Within DFT-r2SCAN, GeSiB₅ (C2) is found to have an average volume per atom of 10.8 Å3/atom.
Y₂Os₃Cu (R-3m) was studied in DFT-r2SCAN, where its average volume per atom equals 17.5 Å3/atom.
Within DFT-HSE06, BaGa₂SnO₆ (C2/m) is found to have an average volume per atom of 14.9 Å3/atom.
Bi₂O₂(TeO₃) (Cm) was studied in DFT-r2SCAN, where its average volume per atom equals 16.4 Å3/atom. As measured, Bi2O2(TeO3) (Aem2) has a volume of 16.48 Å³/atom (diffraction).
Within DFT-r2SCAN, Ti₅Sn₂H₈ (P4/mmm) is found to have an average volume per atom of 10.2 Å3/atom.
Within DFT-r2SCAN, GaP (Pnnm) is found to have an average volume per atom of 20.6 Å3/atom. Experimentally, GaP (F-43m) has a volume of 20.24 Å³/atom (diffraction).
HfTa₂Sb (Cmcm) was studied in DFT-PBEsol, where its average volume per atom equals 19.5 Å3/atom.
NdGdO₃ (Pna2₁) was studied in DFT-r2SCAN, where its average volume per atom equals 15.4 Å3/atom.
Within r2SCAN+U, Cu₃Nb₂O₈ (P-1) is found to have an average volume per atom of 11.5 Å3/atom.
Within r2SCAN+rVV10, Dy₂CdTe₄ (Fd-3m) is found to have an average volume per atom of 34.9 Å3/atom.
Within DFT-r2SCAN, CsZnVO4·H2O (P1) is found to have an average volume per atom of 13.8 Å3/atom.
Within r2SCAN+rVV10, Zr₃C₂Te (P6₃/mmc) is found to have an average volume per atom of 16.3 Å3/atom.
Within DFT-r2SCAN, FeCrW₂N₄ (P2₁/m) is found to have an average volume per atom of 9.7 Å3/atom.
Within DFT-PBEsol, CaSmBi₂ (R-3m) is found to have an average volume per atom of 32.5 Å3/atom.
Within r2SCAN+U, CaMn₄O₅ (I-4) is found to have an average volume per atom of 13.9 Å3/atom.
LuCl₃ (R-3c) was studied in DFT-r2SCAN, where its average volume per atom equals 27.1 Å3/atom.
RbK2Au3P2 (R-3m) was studied in r2SCAN+rVV10, where its average volume per atom equals 26.4 Å3/atom.
Zr₄MoGe₃ (P-31m) was studied in DFT-r2SCAN, where its average volume per atom equals 18.8 Å3/atom.
Within r2SCAN+rVV10, Bi₈Te (Pnma) is found to have an average volume per atom of 35.0 Å3/atom.
Sr2AgInAsPH2 (Pmna) was studied in DFT-r2SCAN, where its average volume per atom equals 20.1 Å3/atom.
Within r2SCANh, AuScS₂ (Pnma) is found to have an average volume per atom of 20.8 Å3/atom.
Within DFT-r2SCAN, Tl₂SbTe (P4/mmm) is found to have an average volume per atom of 30.9 Å3/atom.
Ti₂AlB₆ (P6/mmm) was studied in r2SCAN+rVV10, where its average volume per atom equals 8.4 Å3/atom.
KP₃ (P1) (NM calculation) was studied in DFT-r2SCAN, where its average volume per atom equals 29.0 Å3/atom.